A (11-20)-oriented surface of InAl2N3 (space group P3m1, No. 156) (9.8 Å film) was studied in r2SCAN, where its ionization energy equals 5.31 eV.
A sheet of Sb2Te3 (space group R-3m) (3 layers) was studied in CHGNet 0.3.0+D3(BJ) (machine-learned potential), where its cleavage energy equals 0.38 J/m2.
Within r2SCAN, a neutral N vacancy (next to 3 Ta and 3 W) in TiTaWN3 (space group P3m1) (24-atom cell) is found to have a mean outward shift of the defect site's first shell of neighbours of -0.007 Å and a largest shift of a host atom of 0.039 Å.
A neutral vacant germanium site (site 3 of 5) in germanium carbide (space group P3m1, No. 156) (30-atom cell, C-rich) was studied in r2SCAN (remark: doubtful: it includes the strain energy of another functional's geometry), where its formation energy equals 7.21 eV.
Within PBEsol, a (11-20)-oriented surface of Si2CGe (space group P3m1, No. 156) (7.0 Å film) is found to have an electron affinity of 4.90 eV.
A neutral Al vacancy in Cu3In2AlO6 (space group P-3m1) (48-atom cell) was studied in PBEsol, where its mean outward shift of the defect site's first shell of neighbours equals 0.252 Å and its largest shift of a host atom equals 0.262 Å.
Within MACE-MPA-0 (machine-learned potential), CoPdNi (space group P3m1, No. 156) is found to have a formation energy of 0.08 eV/atom.
Within PBE+D3(BJ), a neutral native tungsten interstitial in NbWSSe3 (space group P3m1, No. 156) (24-atom cell, from the pure elements) is found to have a formation energy of 1.75 eV.
Cl substituting for C in TiNbCN (space group R3m) (25% Cl) was studied in PBEsol, where its density of states within about 0.4 eV of the Fermi level equals 0.420 states/eV per atom.
Germanium at the boron position in a sheet of AlBN2 (1 in 8) was studied in LDA, where its lattice constant a equals 2.818 Å, its lattice constant b equals 4.975 Å, its height between the outermost atoms equals 0.000 Å, its mean distance from the doped site to its 3 nearest neighbours equals 1.872 Å and its change in area per atom equals 3.204 %.
Within HSE06@PBE, a sheet of YCl3 (space group C2/m) (2 layers) is found to have a calculated band gap of 6.40 eV.
Within r2SCAN, a neutral native tantalum interstitial in TaNbC (space group P3m1, No. 156) (27-atom cell, from the pure elements) is found to have a formation energy of 8.07 eV.
A 2D form of 1T'-tantalum ditelluride (1 layer) was studied in r2SCAN+D3(BJ), where its cleavage energy equals 0.51 J/m2.
Within r2SCAN, a neutral native titanium interstitial in Hf3TiS8 (space group P2/m, No. 10) (24-atom cell, from the pure elements) (remark: doubtful: it includes the strain energy of another functional's geometry) is found to have a formation energy of -1.98 eV.
The (001) surface of W2MoSi6 (space group Fmmm) (20.4 Å film) was studied in rev-vdW-DF2 (remark: doubtful: it includes the strain energy of another functional's geometry), where its surface energy equals 2.60 J/m2.
Within LDA, a sheet of α-GeSe (space group Pnma) (3 layers) is found to have an electron affinity of 4.08 eV. Experiment gives GeSe (Pnma) an electron affinity of 4.27 eV (ionisation energy less the band gap).